Calculations on HfTiI8 in P2 (+0.5% uniaxial deformation along [010]) with PET-OMat-S+D3(BJ) (machine-learned potential) yield a volume of 38.4 Å^3/atom.
With GGA-PBEsol, we obtain for Li2AgNbO4 in P-6m2 a volume of 12.7 Å^3/atom.
Calculations on In2AlSb3 in P3m1 with r2SCAN+rVV10 yield a volume of 32.7 Å^3/atom.
Measurements on unstrained Sb2Te3 (R-3m) find a volume of 31.24 Å³/atom (diffraction). Calculations on Sb2Te3 in R-3m (under biaxial strain of -3% in the (0001) plane) with PBE+D3(BJ) yield a volume of 30.6 Å^3/atom.
Calculations on ZrRuGe2Si2 in C2 with GGA-PBEsol yield a volume of 15.1 Å^3/atom.
With EAM (force field), we obtain for Co3Pt2Ni3 in P4mm a volume of 11.6 Å^3/atom.
Calculations on V2TaNbO8 in C2/m with optB88-vdW yield a volume of 11.1 Å^3/atom.
With revPBE, we obtain for GaAlN2 in P3m1 (P3m1 ordering, 17% unlike pairs) a volume of 11.6 Å^3/atom.
Experimentally, AlSb (F-43m) has a volume of 28.86 Å³/atom (diffraction). Calculations on wurtzite AlSb in P63mc with GGA-PBEsol yield a volume of 29.2 Å^3/atom.
With GFN1-xTB (tight binding), we obtain for MoW3S2Se6 in Pm a volume of 18.5 Å^3/atom.
With PET-OMat-S (machine-learned potential), we obtain for Nb2MoSi6 in Immm a volume of 14.4 Å^3/atom.
With GGA-PBE, we obtain for ZrNbFe4 in F-43m a volume of 13.8 Å^3/atom.